First-principles data

[r2SCAN meta-GGA] CuZn (Pmma), spin polarisation off: mean atomic volume = 12.4 Å^3/atom; vs measured: CuZn (Pm-3m): volume = 12.77 Å³/atom (diffraction)
[r2SCAN meta-GGA] Ba2TiSiP4 (C2): mean atomic volume = 26.8 Å^3/atom
[r2SCAN+U] ZnFeInO₄ (P6̄m2): mean atomic volume = 11.9 Å^3/atom
[r2SCAN meta-GGA] NiPt2Zn (P4/mmm): mean atomic volume = 13.6 Å^3/atom